Compound	Space group	System	experiment	Theory	Remark	Result
VSe2	-	free-standing 2D crystal, uniaxial Δa/a0 = +1% at fixed transverse dimensions, with a the shortest lattice vector	-	PBEsol	not the ground state	work function 5.0 eV
rhombohedral BaTiO3	-	-	static permittivity = 500 (trigonal, 173 to 203 K, approximate, below 1e8 Hz)	LDA	doubtful	static dielectric constant 75
BaNi2As2	No. 12	-	-	PET-OMat-S (machine-learned potential)	-	formation energy -0.6 eV/atom
Ba2SnPbO6	No. 225	(001) plane strained biaxially by +1%	-	PBE	-	lowest optical phonon at the zone centre (negative if imaginary) -138.3 cm⁻¹
Ba2BiSbO6	No. 225	(001) plane strained biaxially by +2.4%	-	r2SCAN	-	mean electron effective mass 0.33 m_e
CuPt-ordered Ga2PAs	-	at the lattice parameters of Al2PAs	-	PBEsol	-	hole mass (harmonic mean over directions) 0.118 m_e
Li3Cl2F	No. 139	-	-	MS2	-	formation energy -2.2 eV/atom
In4PAsSb2	No. 160	-	-	PBEsol	doubtful	density of states within about 0.2 eV of the Fermi level 0.045 states/eV per atom
Mo3ReS7Se	No. 156	(0001) biaxial strain, ε∥ = +2%, ε⊥ = 0	-	PBE+D3(BJ)	doubtful	density of states within about 0.4 eV of the Fermi level 0.266 states/eV per atom; spin polarisation near the Fermi level 18.49 %
CuTiS2	No. 166	-	-	MACE-MPA-0 (machine-learned potential)	-	formation energy -0.9 eV/atom
Zr2P2ClBr	-	free-standing 2D crystal, both in-plane lattice constants changed by +2%	-	AM05	doubtful	electron affinity 3.9 eV
Pb4SSe3	No. 123	-	-	r2SCAN	-	computed smallest direct gap 0.619 eV
Ho2CoPtO6	P21/c	-	-	PBE+U	-	lattice constant a 5.298 Å; lattice constant b 5.752 Å; lattice constant c 9.318 Å; β of the conventional cell 124.6 °
Li2SnPbI6	No. 123	-	-	PET-MAD-S 1.6 (machine-learned potential)	-	volume 49 Å³/atom
W3ZrS3Se5	No. 156	-	-	GFN1-xTB (tight binding)	-	volume 19 Å³/atom
AgCuAl2	No. 160	(11-20) biaxial strain, ε∥ = +2%, ε⊥ = 0	-	PET-MAD-S 1.6 (machine-learned potential)	-	energy relative to the unstrained cell 8.147 meV/atom; mean in-plane stress, positive in tension 4.133 GPa
HfSTe	-	free-standing 2D crystal	-	PBE	-	lowest optical phonon at the zone centre (negative if imaginary) 88.18 cm⁻¹
B2Se3	No. 167	-	-	rev-vdW-DF2	-	mean electron effective mass 0.30 m_e
Cr2ZrCN2	No. 107	(001) biaxial strain, ε∥ = -3.6%, ε⊥ = 0	-	r2SCAN	-	density of states within about 0.2 eV of the Fermi level 0.434 states/eV per atom; spin polarisation near the Fermi level 61.55 %; largest spin moment on one atom 2.746 μB; energy relative to the unstrained cell 59.13 meV/atom; mean in-plane stress, positive in tension -27.30 GPa
ZrTi3O8	P-4m2	-1.2% biaxial strain in the (110) plane	-	GFN1-xTB (tight binding)	doubtful	hole mass (harmonic mean over directions) 3.680 m_e
NiAs-type MoN	P63/mmc	+2.25% biaxial strain in the (10-10) plane	-	PBEsol	-	density of states within about 0.2 eV of the Fermi level 0.524 states/eV per atom; mean Fermi velocity 6.415 10⁵ m/s
Hg2AuBi	No. 216	-	-	WC	-	density of states within about 0.2 eV of the Fermi level 0.548 states/eV per atom; mean Fermi velocity 7.667 10⁵ m/s
Zn2SeTe	No. 3	-	ZnSe0.5Te0.5 (alloy, F-43m): band gap = 2.12 eV	HSE06@PBE	-	computed band gap 1.3 eV
FeRu	Pm-3m	+2% biaxial strain in the (001) plane	-	PBEsol	-	net magnetic moment 0.0 μB/atom
Zr2Mo2Te3Se5	-	free-standing 2D crystal	-	PW91	doubtful: it includes the strain energy of another functional's geometry	formation energy -0.7 eV/atom
BaCaTi2O6	No. 121	(100) plane strained biaxially by +2.4%	-	rigid-ion Morse (force field)	doubtful	energy relative to the unstrained cell 14.65 meV/atom; mean in-plane stress, positive in tension 7.751 GPa
TaMoO4	No. 6	-	-	rev-vdW-DF2	-	formation energy -2.3 eV/atom
Ca3Mn2O7	No. 63	ε_[001] = -1.2%, uniaxial	unstrained Ca3Mn2O7 (Cmcm): volume = 11.21 Å³/atom (diffraction)	PBE	-	volume 11 Å³/atom
RbMnSb	No. 129	at the lattice parameters of CsMnSb	-	PBEsol	-	bulk modulus 8 GPa
BaSrZrTiO6	F-43m	-	-	r2SCAN	doubtful	hole mass (harmonic mean over directions) 1.199 m_e
RbPb2I5	No. 140	at 6 GPa	-	PBEsol+D3	-	volume 31 Å³/atom
KLaRu2O6	No. 123	-	-	PBEsol	-	lattice constant a 3.950 Å; lattice constant c 7.640 Å; density 6.635 g/cm³; mean distance to the nearest neighbour 2.091 Å; shortest distance from O to its first shell of neighbours 1.861 Å; longest distance from O to its first shell of neighbours 1.993 Å